Simulation summary

Within hybrid DFT (HSE06), Ge<sub>2</sub>SSe (#160) is found to have a magnetic moment of 0.0 μB per atom.
CaO<sub>2</sub>Rb<sub>2</sub> (#122) was studied in DFT (r2SCAN), where its average volume per atom equals 21 A^3/atom.
Within hybrid DFT (HSE06), Gd<sub>2</sub>MgO<sub>6</sub>Zr (#14) is found to have a static dielectric constant ε<sub>0</sub> of 23.
a (301)-oriented Ge<sub>3</sub>PtRh<sub>2</sub> surface (#62) was studied in DFT (r2SCAN), where its electron work function equals 5.0 eV.
Within DFT (r2SCAN), Al<sub>18</sub>GeMgMo<sub>9</sub>Zn<sub>7</sub> (#1) is found to have a ρ of 5.80 g/cc, a cohesive energy of 3.76 eV per atom and a density of states at the Fermi energy of 0.351 per eV per atom.
a (140)-oriented CrInO<sub>3</sub> surface (#62) was studied in r2SCAN+U, where its specific surface energy equals 1.8 J m-2.
MoO<sub>3</sub>Rb (#221) was studied in r2SCAN+rVV10, where its B<sub>0</sub> equals 208 GPa.
Pd<sub>7</sub>Ru (#194) was studied in DFT (r2SCAN), where its average volume per atom equals 15 A^3/atom.
zirconium dialuminide (ZrAl<sub>2</sub>) (#141) was studied in DFT (r2SCAN), where its average volume per atom equals 18 A^3/atom.
Within hybrid DFT (HSE06), O<sub>7</sub>Sc<sub>2</sub>Ti<sub>2</sub> (#227) is found to have a computed band gap E<sub>g</sub> of 4.0 eV.
MgSrTe<sub>2</sub> (#156) was studied in r2SCAN+rVV10, where its E<sub>f</sub> equals -1.4 eV per atom.
Mg<sub>2</sub>N<sub>8</sub>Zr<sub>5</sub> (#71) was studied in a learned potential, on a structure that the potential relaxed and DFT didn't, where its V<sub>MLIP</sub> (MLIP-relaxed geometry, not DFT-relaxed) equals 13.83 A^3/atom, its ΔE<sub>f</sub> with both energy and relaxation from an ML potential instead of DFT equals -1.495 eV per atom and its MLP-predicted formation energy with respect to competing phases for a structure relaxed by the MLP only, without DFT equals 127 meV per atom.
cubic barium titanate was studied in hybrid DFT (HSE06), where its average volume per atom equals 13 A^3/atom. Experimentally, BaTiO3 (Pm-3m) has a volume of 12.86 Å³/atom (diffraction).
Within DFT (r2SCAN), Ga<sub>2</sub>Pt<sub>4</sub>Ru (#72) is found to have an E<sub>f</sub> of -0.3 eV per atom.
The (110) surface of LiLaPd6B (F-43m) was studied in DFT-PBEsol, where its specific surface energy equals 1.5 J m-2.
manganese dioxide (MnO<sub>2</sub>) (#62) was studied in r2SCAN+rVV10, where its B<sub>0</sub> equals 209 GPa. When MnO2 (phase not stated) is measured, the bulk modulus is 340 GPa (polycrystal, adiabatic, Birch-Murnaghan fit, initial density 4.31 g/cm3, shock-wave Hugoniot).